DFT results

r2SCAN+rVV10 predicts that Hf2ZrSnS8 (C2/m, #12) has an atomic volume of 22.8 Å3/atom.
HSE predicts that Mg2GeSiP4 (I-4) has an atomic volume of 21.4 Å3/atom.
PET-MAD-S 1.6 (machine-learned potential) gives HfTi2GeO8 (Pmmm, #47) an atomic volume of 10.7 Å3/atom.
r²SCAN predicts that Ni2Si3 (P63/mmc) has an atomic volume of 12.8 Å3/atom.
r²SCAN gives beta-Ga2O3 (C2/m, #12) (-0.8% uniaxial deformation along [100]) an atomic volume of 10.6 Å3/atom. Experimentally, unstrained Ga2O3 (C2/m) has a volume of 10.44 Å³/atom (273 K, diffraction).
r²SCAN predicts that Ti2N2O (I4/mmm) has an atomic volume of 14.2 Å3/atom.
rev-vdW-DF2 gives AuSeH (P-1, #2) an atomic volume of 22.0 Å3/atom.
GGA-PBEsol predicts that SrZrO2Se (P4mm, #99) has an atomic volume of 19.1 Å3/atom.